Simulation summary

Experiment gives InRb2P2S7 (alpha, monoclinic P2_1/n, P21/c) a band gap of 3.23 eV (powder, 300 K, UV-vis diffuse reflectance). Within HSE06 hybrid DFT, InRb2P2S7 in No. 12 is found to have a calculated band-gap energy of 2.96 eV.
Within r2SCAN meta-GGA, Ag2PdS2O8 in No. 2 is found to have a modulus of rigidity of 8.0 GPa, a tensile modulus of 22.5 GPa, a Poisson's ratio ν of 0.41, a theoretical density of 4.62 g/cm³, a B of 29.5 GPa and a universal elastic anisotropy (AU) of 7.3.
BiLa6P2Te3 in No. 12 was studied in r2SCAN+rVV10, where its real part ε1 of the complex permittivity for 633 nm light equals 7.2 and its imaginary part of the dielectric constant at a wavelength of 633 nm equals 3.6.
C24H20I8N2 in P-1 was studied in r2SCAN+rVV10, where its 2p orbital population per C atom (occupied states) equals 2.7, its barycentre of the filled part of the C 2p band referenced to the valence band edge Ev equals -5.44 eV, its 1s orbital population per H atom (occupied states) equals 0.7, its barycentre of the filled part of the H 1s band referenced to the valence band edge Ev equals -6.39 eV, its 2p orbital population per N atom (occupied states) equals 2.6 and its barycentre of the filled part of the N 2p band referenced to the valence band edge Ev equals -6.57 eV.
Within r2SCAN meta-GGA, Co8Ni in I4/mmm is found to have a modulus of rigidity of 103 GPa, a tensile modulus of 265 GPa, a Poisson's ratio ν of 0.28, a theoretical density of 9.04 g/cm³, a B of 205 GPa and a universal elastic anisotropy (AU) of 1.4.
Within r2SCAN meta-GGA, MnFeRh4Al2 in P4/mmm is found to have an E_f of -0.82 eV/atom.
CoWSi in No. 62 was studied in r2SCAN meta-GGA, where its tungsten 5d density of states at the Fermi energy per eV per tungsten atom equals 0.60, its cobalt 3d density of states at the Fermi energy per eV per cobalt atom equals 0.68 and its silicon 3p density of states at the Fermi energy per eV per silicon atom equals 0.085.
AcNaRb2Br6 in No. 14 was studied in r2SCAN+rVV10, where its cell volume per atom equals 36.6 Å³ per atom.